DFT results

r²SCAN+rVV10 predicts that antifluorite sodium monoxide has a magnetization M of 0.00 Bohr magnetons per atom.
Experimentally, SrP (P-62m) has a volume of 28.14 Å³/atom (diffraction). r²SCAN+rVV10 gives hexagonal SrP in P$\bar{6}$2m a cell volume per atom of 28.1 A^3/atom.
r²SCAN+rVV10 gives LiSrAs in Pnma an average electron effective mass of 0.49 m0.
DFT (r2SCAN) gives Rh2FeIn in P4/mmm a largest atomic magnetic moment of 3.47 Bohr magnetons, a net magnetization of 0.00 T, a magnitude of the spin polarization at the Fermi level of 0.0 % and a ferromagnetic stabilization energy relative to the lowest competing magnetic order of -9 meV per magnetic atom.
r²SCAN+rVV10 predicts that tetragonal TlAcTe$_2$ in I4$_1$/amd (remark: without LO-TO splitting) has an ω$_{max}$(Γ) of 109 cm^-1.
linear response in LDA predicts that rhombohedral Sc$_2$Zr$_2$MoTc$_7$ in R3m has a largest Stoner product of 0.48.
DFT (r2SCAN) predicts that monoclinic Ni$_2$AlSi in P2$_1$ has a magnetization M of 0.00 Bohr magnetons per atom.
r²SCAN with independent particles and HSE06's gap, at 589 nm gives orthorhombic Rb$_2$OTe in Cmc2$_1$ a refractive-index anisotropy Δn at 589 nm (when below the direct energy gap) of 0.057 and an index of refraction at λ = 589 nm (if hν is below the direct bandgap) of 2.05.
DFT (r2SCAN) gives Ca6ZrO8 in Fm-3m a ΔH$_f$ of -3.33 eV/atom.
at 0 K, LDA predicts that cubic KCaRhH$_6$ in F$\bar{4}$3m has a largest clamped electro-optic coefficient of 6.86 pm/V, a maximum clamped electro-optic figure of merit n³r of 57.7 pm/V and a max. n³r^S/ε (ε parallel to the field) of 5.71 pm/V.
DFT (r2SCAN) predicts that hexagonal Yb$_2$Pb in P6$_3$/mmc has a magnetization M of 0.00 Bohr magnetons per atom.
scattering in proportion to the density of states in r²SCAN with spin-orbit coupling predicts that zinc-blende HgSe in F-43m (temperature: 300) has a thermoelectric power of the undoped compound at 300 K, with relaxation time inversely proportional to the density of states of -97 μV/K.
r²SCAN with independent particles and HSE06's gap, where absorption reaches 1 per μm predicts that Hg3TiGeF10 in P21 (remark: by direct transitions alone, 0.07 eV above the indirect gap) has an absorption onset (α = 1 μm⁻¹) of 3.43 eV.
DFT (r2SCAN) predicts that NaBC in P63/mmc has a theoretical smallest direct band-gap energy E$_g$,dir of 1.34 eV.
rev-vdW-DF2 predicts that rhombohedral BiInS$_3$ in R3m has a magnetization M of 0.00 Bohr magnetons per atom.
DFT (r2SCAN) predicts that LuYS2 in R-3m has a magnetization M of 0.00 Bohr magnetons per atom.